Crystal, Space group, Case, Method, Remark, Result, lab value
ordered AlSb0.75P0.25, #215, -, PBE, -, formation energy -0.24 eV/atom, -
PbSnSSe, #160, -, PET-OMAD-S (machine-learned potential), -, formation energy -0.49 eV/atom, -
AgIn3, P-3m1, -, SevenNet-0 (machine-learned potential), doubtful: it relaxed to a cell whose proportions differ from the given one's by over 8%, formation energy -0.01 eV/atom, -
rock-salt CaS, Fm-3m, "+2% uniaxial strain along [001], other dimensions held", PBEsol, -, "hole effective mass (harmonic mean over directions) 0.479 m_0; strain energy Es 3.530 meV/atom; σ (uniaxial, tension positive) 2.448 GPa", -
zinc-blende CdS, #216, +2% biaxial strain in the (111) plane, MACE-MPA-0 (machine-learned potential), -, strain energy Es 5.668 meV/atom; direction-averaged in-plane stress σip (positive for tension) 1.706 GPa, -
half-Heusler TiPdGe, -, at 5 GPa, WC, -, theoretical electronic band gap 0.73 eV, -
zinc-blende ZnSe, F-43m, +1% uniaxial strain along [001], PET-OMat-S (machine-learned potential), -, cell volume per atom 23.7 A^3/atom, unstrained ZnSe (F-43m): volume = 22.55 Å³/atom (diffraction)
2H-SiC, #186, +1.6% biaxial strain in the (11-20) plane, r2SCAN+D4, -, cell volume per atom 10.5 A^3/atom, unstrained SiC (P63mc): volume = 10.34 Å³/atom (diffraction)
δ-TiH2, Fm-3m, -1.5% biaxial strain in the (001) plane, LDA, -, cell volume per atom 6.9 A^3/atom, unstrained TiH2 (Fm-3m): volume = 7.42 Å³/atom (diffraction)
Ca2N, R-3m, at 2 GPa, LDA, -, cell volume per atom 21.1 A^3/atom, "Ca2N (R-3m) at ambient pressure: volume = 24.02 Å³/atom (298 K, diffraction)"
zinc-blende AlP, F-43m, -1.2% biaxial strain in the (001) plane, GW (G₀W₀@PBE), -, theoretical minimum direct energy gap 4.266 eV, "unstrained AlP (F-43m): smallest direct gap = 3.6 eV (298 K, at zone centre)"
hexagonal WC, #187, at 2.5 GPa, r²SCAN, -, cell volume per atom 10.4 A^3/atom, "WC (P-6m2) at ambient pressure: volume = 10.38 Å³/atom (300 K, diffraction)"
CuAl, R-3m, -, PBEsol, -, theoretical density 5.557 g cm⁻³; average nearest-neighbor distance 2.528 Å; a 2.756 Å; c-axis lattice parameter 24.66 Å; average distance from the Cu site to its 12 nearest neighbors 2.642 Å, "CuAl (η, C2/m): density = 5.31 g/cm³"
InCl, #225, -, GW (G₀W₀@LDA), -, theoretical minimum direct energy gap 2.599 eV, -
B1 MgS, -, at 15 GPa, PBE, -, elastic constant C44 62.38 GPa; Poisson's ratio (Voigt–Reuss–Hill average) 0.256; longitudinal sound speed in the polycrystalline material 8.741 km/s; S-wave velocity of the polycrystalline material 5.007 km/s; Debye temperature derived from elastic moduli 665.9 K, -
Ga4As3Sb, I-42m, -, PBEsol, -, theoretical density 5.394 g cm⁻³; average nearest-neighbor distance 2.476 Å; a 5.778 Å; c-axis lattice parameter 11.54 Å; average distance from the Ga site to its 4 nearest neighbors 2.502 Å, -
bcc Ta, -, -, PBE, -, cell volume per atom 18.3 A^3/atom, volume = 18.01 Å³/atom (diffraction)
CuAu-ordered GaAs0.5P0.5, -, -, GW (G₀W₀@PBEsol), -, theoretical electronic band gap 1.54 eV, "GaAs0.5P0.5 (alloy, F-43m): band gap = 2.0 eV (300 K)"
ScAgSe2, #164, +1.5% biaxial strain in the (0001) plane, GW (G₀W₀@PBEsol), -, theoretical electronic band gap 1.55 eV, -
CaGa, Cmcm, on the lattice of CaSi, PBEsol, -, theoretical electronic band gap 0.00 eV, -
dhcp La, #194, -, PBEsol, doubtful, average electron speed at the Fermi level 2.477 10⁵ m/s, -
CSi7, #115, -, PBEsol, -, DOS within ~0.2 eV of EF 0.057 states/eV per atom, -
B2 AuZn, #221, +0.5% uniaxial strain along [111], MACE-MPA-0 (machine-learned potential), -, lowest zone-centre optic mode frequency (negative when imaginary) 120.5 cm^-1, -
LaAlSi, #187, on the lattice of SrAlSi, PBE, doubtful, DOS within ~0.2 eV of EF 0.319 states/eV per atom, -
Heusler ZrNi2In, Fm-3m, -, SCAN, -, DOS within ~0.2 eV of EF 0.749 states/eV per atom; average electron speed at the Fermi level 3.508 10⁵ m/s, -
B2 HfRu, #221, -, optB88-vdW, -, formation energy -0.86 eV/atom, formation enthalpy = -183.6 kJ/mol (calorimetry)
MgHgS2, P-4m2, -, RPBE+SOC, doubtful: it includes the strain energy of another functional's geometry, formation energy -0.65 eV/atom, -
TiTaC2, P4/mmm, -, PBEsol, -, phonon-limited basal-plane resistivity at room temperature 13.93 uOhm cm; phonon-limited electrical resistivity ρc at room temperature 12.89 uOhm cm; electron-phonon coupling constant λ 0.474; mean free path of electrons at room temperature 7.202 nm, -
SnSb, #107, -, LDA, -, cell volume per atom 28.7 A^3/atom, SnSb (Fm-3m): volume = 28.79 Å³/atom (diffraction)
B1 TlCl, -, -, PET-OMAD-S (machine-learned potential), -, bulk elastic modulus 23 GPa, "TlCl (cubic, Pm-3m): bulk modulus = 23.6 GPa (single crystal, 293 K, from single-crystal elastic constants)"
Heusler LiPd2Ge, -, -3% uniaxial strain along [001], PBE, -, "DOS within ~0.2 eV of EF 0.481 states/eV per atom; average electron speed at the Fermi level 6.572 10⁵ m/s; σ (uniaxial, tension positive) -0.232 GPa", -
hR3-CaSi2, -, -2.4% uniaxial strain along [1-100], PBEsol, -, c-axis lattice parameter 15.71 Å; theoretical density 2.468 g cm⁻³; average nearest-neighbor distance 2.599 Å; shortest Si nearest-neighbour distance 2.379 Å; first-shell Si bond distance (max.) 2.397 Å; average Poisson strain 0.547 %, "unstrained CaSi2 (3-layer polytype, R-3m): a = 3.825, c = 15.882 Å (powder X-ray diffraction); unstrained CaSi2 (C12, R-3m): density = 2.5 g/cm³"